| Formula | Space group | Case | Functional | Remark | Result | experiment |
|---|---|---|---|---|---|---|
| tetragonal Th2Pd2In | P4/mbm | (100)-oriented surface, 11.7 Å slab | BEEF-vdW | - | WF 3.3 eV | - |
| orthorhombic W2Ru5Co | Amm2 | point defect Ta_W (site 1 of 2), substituted fraction x = 1/8 | SCAN+rVV10 | - | mean density of states in a window of roughly ±0.4 eV centred on EF 0.925 states/eV per atom | - |
| rhombohedral Sr4In2Ga | R-3m | (10-11)-oriented surface, 9.5 Å slab | HSE06 | - | calculated E_gap 0.0 eV | - |
| triclinic MoReSn2S8 | P1 | point defect Sb_Sn (site 1 of 2), substituted fraction x = 1/6 | rVV10 | - | mean density of states in a window of roughly ±0.4 eV centred on EF 0.376 states/eV per atom | - |
| Pt2Au3 | R-3m | (10-11) surface, 7.3 Å film | HSE06 | - | calculated E_gap 0.0 eV | - |
| Ba3SrPd2Ag6Ga8 | Fmm2 | - | r2SCAN+SOC | - | mean density of states in a window of roughly ±0.4 eV centred on EF 0.518 states/eV per atom | - |
| hexagonal Nb2PdAl3 | P63/mmc | (10-10)-oriented surface, 9.0 Å slab | r²SCAN | - | WF 4.1 eV | - |
| Ti3VTe8 | R-3m | sheet, 2 layers | r2SCAN+D3(BJ) | - | ⟨dNN⟩ 2.750 Å; vertical height h between the lowest and highest atoms 10.34 Å; mean interlayer distance 6.880 Å | - |
| orthorhombic AgInBi | Immm | (001)-oriented surface, 5.9 Å slab | vdW-DF3-opt1 | - | WF 4.4 eV | - |
| tetragonal ordered CsCl0.75Br0.25 | I4/mmm | point defect V_Cs^{0} (next to 2 Br and 4 Cl), supercell size: 32 atoms | HLE16 | - | net μ_spin per cell 1.019 μ_B; largest on-site spin moment 0.183 μ_B | - |
| cubic Cu3AsS4 | P-43m | - | LDA | - | mean density of states in a window of roughly ±0.4 eV centred on EF 0.385 states/eV per atom | - |
| Y4CuIn | P21/m | Sc substituting for Y (12-fold site), 1 in 16 | GGA-PBEsol | - | mean density of states in a window of roughly ±0.4 eV centred on EF 1.044 states/eV per atom | - |
| monoclinic Ag7Cu2 | C2/m | - | r²SCAN | - | a-axis lattice constant 4.105 Å; cell parameter along the b axis 4.105 Å; length of lattice vector c 17.23 Å | - |
| monoclinic Cs2AsTe3 | P21/c | point defect V_As^{0}, supercell size: 24 atoms | DD-RSH-CAM | - | calculated energy gap between occupied and unoccupied states 1.010 eV; net μ_spin per cell 1 μ_B; largest on-site spin moment 0.233 μ_B | - |
| rhombohedral Zr6RuIn | R-3 | point defect V_In^{0}, 32-atom cell, chemical potentials of the pure elements | r2SCAN+D3(BJ) | doubtful: it includes the strain energy of another functional's geometry | E_f 3.9 eV | - |
| tetragonal ScZrZn2 | P4/mmm | (110)-oriented surface, 11.5 Å slab | BLYP | - | WF 2.7 eV | - |
| SrSeO4 | P21/c | (001) surface, 10.4 Å film | HSE06 | - | IP 8.6 eV | - |
| fluorite-type AuIn2 | - | vanadium substituting for Au, substituted fraction x = 1/8 | PBEsol+DMFT | - | maximum long-time d-shell magnetic moment in the paramagnetic phase 3.113 μ_B; largest instantaneous d-shell moment m_inst 3.381 μ_B | - |
| orthorhombic TiCl2 | Fmm2 | atomically thin sheet, 2-layer-thick film | HSE06+D3 | - | calculated E_gap 1.4 eV | - |
| MgLaIr2Ge2 | P-3m1 | - | GGA-PBEsol | - | mean density of states in a window of roughly ±0.2 eV centred on EF 0.669 states/eV per atom | - |
| ThSi2-type YSi2 | - | (110)-oriented surface, 5.5 Å slab | PET-OMAD-S (machine-learned potential) | - | surface energy 0.9 J/m² | - |
| ZrSn4S10 | C2/m | sheet, 2 layers | rVV10 | - | conduction band minimum below the vacuum level 5.9 eV | - |
| cubic SnSSe | F-43m | point defect Br_S, substituted fraction x = 1/16 | HSE06 | - | calculated widest band gap in the vicinity of the Fermi level 1.289 eV; calculated energy gap between occupied and unoccupied states 0.000 eV | SnSSe (alloy, P-3m1): band gap = 1.59 eV (nanostructure, diffuse reflectance) |
| SrIrZn2 | P63/mmc | (10-10) surface, 7.4 Å film | GGA-PBEsol | doubtful | mean density of states in a window of roughly ±0.2 eV centred on EF 0.358 states/eV per atom | - |